the cobalt niobium germanide CoNbGe₂ (P4/nmm) was studied in HSE06 (remark: doubtful: it includes the strain energy of another functional's geometry), where its formation energy per atom equals -0.22 eV per atom.

Within HSE06, the titanium zinc nitride Ti₃Zn₃N (Fd3̄m) is found to have a formation energy per atom of -0.74 eV per atom.

Within PBEsol, SrCoNiP2 (I-4m2) is found to have a magnetic moment per atom of 0.06 μB per atom.

A neutral aluminum monovacancy in gallium aluminum arsenide Ga₅Al₂As₇ (Imm2) (28-atom cell, μi = μi(pure element)) was studied in PET-OMat-S (machine-learned potential), where its E_form equals 3.39 eV.

Within HSE06, tantalum-site tin in tantalum monophosphide (I4₁md) (substituted fraction x = 1/18) is found to have a calculated gap between the highest occupied and lowest unoccupied levels of 0.000 eV.

Within HSE03, the (110) surface of CoNi2Sn4 (C2/m) (3.8 Å film) (remark: doubtful) is found to have a magnetic moment per atom of 0.30 μB per atom.

The (110) surface of zinc carbodiimide (I4̄2d) (9.3 Å thick) was studied in EV93, where its ionization potential equals 5.67 eV.

Within HSE06, ordered Mg₂.₅Zn₀.₅In (C2/m) is found to have a D(E) averaged from about 0.4 eV below to about 0.4 eV above EF of 0.337 states/eV per atom.

Within HSE06, alpha-mercury(II) sulfide is found to have a calculated widest DOS gap near the Fermi level EF of 2.289 eV and a calculated gap between the highest occupied and lowest unoccupied levels of 2.289 eV. Experimentally, it has a band gap of 2.0 eV.

Within r2SCAN, the (010) surface of titanium germanide Ti₅Ge (Cmmm) (12.7 Å thick) is found to have a work function Φ of 4.60 eV.

The (10-10) surface of CaCuBi (P-62m) (12.4 Å film) was studied in r2SCAN, where its D(E) averaged from about 0.2 eV below to about 0.2 eV above EF equals 0.038 states/eV per atom.

Within HSE06+D3, Bi₂Se₂Te (R3m) is found to have a calculated VBM–CBM gap of 0.83 eV. As measured, Bi2Se2Te (alloy, R-3m) has a band gap of 0.25 eV (ARPES at 10-80 K).

Within SOGGA, Co substituting for Zn in chalcopyrite ZnSnP2 (I-42d) (12.5% Co) (remark: doubtful: the moment doesn't fit the electron count, so bands are partly filled on this k-mesh) is found to have a calculated gap between the highest occupied and lowest unoccupied levels of 0.000 eV.

Within PBEsol, a neutral copper monovacancy in intermetallic ZrRh₂Cu (Fm3̄m) (32-atom cell, μi = μi(pure element)) is found to have an E_form of 1.59 eV.

Within r²SCAN+SOC, intermetallic PtCu₂Al (I4̄m2) is found to have a D(E) averaged from about 0.2 eV below to about 0.2 eV above EF of 0.321 states/eV per atom and a mean Fermi velocity ⟨vF⟩ of 8.005 10⁵ m/s.

Cu₆ZnCdSn₄O₁₂ (I4mm) was studied in vdW-DF2 (remark: doubtful: it includes the strain energy of another functional's geometry), where its excess enthalpy over a mechanical mixture of P4mm Cu₃CdSn₂O₆ and P4mm Cu₃ZnSn₂O₆ equals -20.20 meV atom⁻¹.

the potassium iron silver fluoride KFeAgF₆ (C2) was studied in HSE06 (remark: doubtful), where its hole eff. mass (directional harmonic avg.) equals 5.175 m0.

intermetallic Ni₂InSn (Pmm2) was studied in r2SCAN, where its cell length a equals 4.369 Å, its unit-cell parameter b equals 5.192 Å and its unit cell dimension c equals 8.985 Å.

Gallium-site lead (site 3 of 4) in Ga₄AlN₂P₃ (R3m) (substituted fraction x = 1/12) was studied in PBEsol (remark: doubtful: it relaxed to a cell whose proportions differ from the given one's by over 8%), where its D(E) averaged from about 0.4 eV below to about 0.4 eV above EF equals 0.177 states/eV per atom.

Within LDA, the (001) surface of intermetallic Ag₂Cu₅ (I4/mmm) (11.9 Å thick) (remark: doubtful: it includes the strain energy of another functional's geometry) is found to have a surface energy γ of 1.24 J/m2.

The (010) surface of scandium sesquitelluride (Immm) (11.5 Å thick) was studied in HISS (remark: doubtful: it includes the strain energy of another functional's geometry), where its surface energy γ equals 0.27 J/m2.

Germanium-site arsenic (next to 1 Si and 3 Sn) in SnGe₄Si (P3m1) (substituted fraction x = 1/16) was studied in optB88-vdW (remark: doubtful), where its substitutional energy equals -0.06 eV.

Within r²SCAN-L, a neutral Hf-on-Ni antisite in Hf2RhNiCu2Al2 (P-4m2) (32-atom cell, from the pure elements) (remark: doubtful: it includes the strain energy of another functional's geometry) is found to have an E_form of 3.57 eV.

In substituting for Mg in MgPtAgGa (F-43m) (1 in 8) was studied in PBEsol (remark: doubtful), where its substitutional energy equals 0.97 eV.